PBE run on PbZnCu2S4 (100) in I-4, 8.3 Å film finished: surface energy = 0.35 J/m2
r²SCAN run on orthorhombic bismuth selenide (100), 17.5 Å film (remark: doubtful: it includes the strain energy of another functional's geometry) finished: surface energy = 0.12 J/m2
PBEsol run on Ni2PdFe in P4/mmm, neutral nickel-on-iron antisite defect, 32-atom cell finished: density of states within about 0.4 eV of the Fermi level = 0.926 states/eV per atom, spin polarisation near the Fermi level = -59.75 %, net spin moment of the cell = 35.16 μB, largest spin moment on one atom = 3.051 μB
PBE+D3(BJ) run on InSbSTe2 in R3m, freestanding sheet, 1 layer finished: cleavage energy = 0.39 J/m2
PET-OMAD-S (machine-learned potential) run on Ti3Ta3Ru4Cu2 in P-3m1, (10-10) surface, 7.6 Å film finished: surface energy = 2.31 J/m2
PBE run on vacancy-ordered double perovskite cesium hexachloroplumbate(IV) in Fm-3m finished: volume = 35.4 Å³/atom [lab value: volume = 31.39 Å³/atom (diffraction)]
EAM (force field) run on CoPtNi in Imm2 finished: volume = 12.0 Å³/atom
PBE run on lanthanum tritelluride (LaTe3), selenium on the tellurium site (5-fold site) in a sheet, 1 in 24 finished: work function = 5.04 eV
PBEsol run on CdBeSSe (11-20) in R3m, 3.9 Å film finished: mean distance to the nearest neighbour = 2.156 Å, distance between the film's outermost nuclei = 2.503 Å, shortest distance between two atoms = 2.010 Å
PBEsol run on Al4CuRu (100) in I422, 11.9 Å film finished: surface energy = 1.83 J/m2
PBEsol+D3(BJ) run on AlCuK4F8 in C2/m (remark: doubtful: it includes the strain energy of another functional's geometry) finished: formation energy = -2.76 eV/atom
SevenNet-l3i5 (machine-learned potential) run on Ti3CN2 in C2/m finished: shear modulus (Hill average) = 155.6 GPa, Young's modulus (Hill average) = 388.6 GPa, Poisson's ratio (Hill average) = 0.249, longitudinal speed of sound in a polycrystal = 9.490 km/s, transverse speed of sound in a polycrystal = 5.484 km/s, elastic Debye temperature = 846.2 K
PBE run on ordered LiZn0.25Cd0.75P in P-43m (remark: doubtful) finished: mean electronic relative permittivity = 11.12, long-wavelength refractive index (mean over directions) = 3.335
PBEsol run on MoGeC2 in P3m1, (11-20) surface, 8.0 Å film finished: surface energy = 2.04 J/m2
LAK run on zincblende cadmium selenide (110) in F-43m, 13.2 Å film finished: electron affinity = 4.38 eV [lab value: CdSe (hexagonal, P63mc): electron affinity = 4.95 eV]
LDA run on ordered Ga0.5Al0.5P (100) in Pmn21, 5.8 Å film finished: ionization potential = 5.88 eV